DFT results

Crystal; Space group; Case; Method; Remark; Result; measured
NiAgAl2; Imm2; -; DFT (r2SCAN); -; "cell length a 2.840 Å; lattice parameter b 8.172 Å; lattice parameter c 4.902 Å; mass per unit volume 6.437 g/cc; mean NN distance 2.522 Å"; -
CaSnC2O6; R-3; -; DFT (LDA); -; CBM effective mass 1.15 mₑ; -
BaCu2InSe3S; Cm; -1.5% uniaxial strain along [010]; DFT (r2SCAN); -; "cell length a 8.597 Å; lattice parameter b 9.480 Å; lattice parameter c 6.444 Å; mass per unit volume 5.476 g/cc; mean NN distance 2.542 Å; minimum first-shell coordination distance d_min of Ba 3.179 Å"; -
ordered In0.5Al0.5P; P3m1; -; DFT-PBEsol; -; ΔEf -0.36 eV per atom; -
MAX-phase Mo2GaC; -; -2.4% uniaxial strain along [0001]; hybrid DFT (HSE06); -; calculated bandgap 0.00 eV; unstrained Mo2GaC (P63/mmc): band gap 0 eV (a metal, no gap)
CoCrS2Br2; -; atomically thin sheet; DFT (r2SCAN); -; electron affinity χ 5.53 eV; -
Mn2Cl2BrI; R3m; +1% uniaxial strain along [0001]; evGW0@r²SCAN; -; calculated bandgap 4.09 eV; -
CaHgPH; P63mc; -; DFT (r2SCAN); -; calculated minimum direct band gap 1.052 eV; -
Zn2OSe; P4/nmm; -; DFT (LDA); -; mean atomic volume 14.1 A^3/atom; -
ordered CoIr2Ga0.5Al0.5; P4/mmm; -; DFT-PBEsol; -; frequency of the lowest Γ-point optical mode (negative values denote imaginary frequencies) 61.95 cm^-1; -
TiNb3S4Se4; P3m1; at 1.5 GPa; r²SCAN+D3(BJ)-ATM; -; mean atomic volume 20.5 A^3/atom; -
Zr3Co3Zn2Hg; Amm2; -4.5% biaxial strain in the (001) plane, other dimensions held; SevenNet-l3i5 (machine-learned potential); -; "E(ε) − E(0) 68.56 meV per atom; mean in-plane stress σ∥ (positive = tensile) -16.81 GPa"; -
C12H12N2S2; P-1; at 3 GPa; HSE06+D3; -; calculated minimum direct band gap 3.440 eV; -
Mn2InGe; P4/mmm; -; DFT (r2SCAN); doubtful: it relaxed to a cell whose proportions differ from the given one's by over 8%; mean atomic volume 17.1 A^3/atom; -
Sc2TaCo; Imm2; +2% biaxial strain in the (010) plane; HSEsol; -; mean atomic volume 18.2 A^3/atom; -
C18H10Cl2O2S2; P-1; at 4 GPa; r²SCAN+D3(BJ); -; mean atomic volume 9.3 A^3/atom; C18H10Cl2O2S2 (P-1) at ambient pressure: volume 11.20 Å³/atom (130 K, diffraction)
Ta6FeP2; P-62m; -; MACE-MPA-0 (machine-learned potential); -; "C44 91.35 GPa; isotropic Poisson ratio (VRH) 0.354; longitudinal wave velocity of the polycrystalline aggregate 4.843 km s⁻¹; transverse acoustic velocity vT in polycrystalline form 2.303 km s⁻¹; ΘD (elastic) 309.6 K"; -
Sr2CaO2I2; C2/m; -; MACE-MPA-0 (machine-learned potential); without LO-TO splitting; highest optical phonon frequency at Γ 439 cm^-1; -
Ba2CdSe2F2; P-4m2; -; DFT-PBEsol; without LO-TO splitting; highest optical phonon frequency at Γ 278 cm^-1; -
SrTlO6Cl; P312; -; hybrid DFT (HSE06); -; "C44 30.99 GPa; isotropic Poisson ratio (VRH) 0.327; longitudinal wave velocity of the polycrystalline aggregate 4.945 km s⁻¹; transverse acoustic velocity vT in polycrystalline form 2.509 km s⁻¹; ΘD (elastic) 350.4 K"; -
YGeTaO6; P-31c; -; SevenNet-l3i5 (machine-learned potential); -; frequency of the lowest Γ-point optical mode (negative values denote imaginary frequencies) 87.05 cm^-1; -
Ni3Co3Ga2; Pmmm; -; MACE-MPA-0 (machine-learned potential); -; ΔEf -0.15 eV per atom; -
Ir3Au5; P4/mmm; -; DFT (r2SCAN); -; ΔEf 0.42 eV per atom; -
CuMo8; I4/mmm; -; PET-OMat-S (machine-learned potential); -; bulk modulus K 222 GPa; -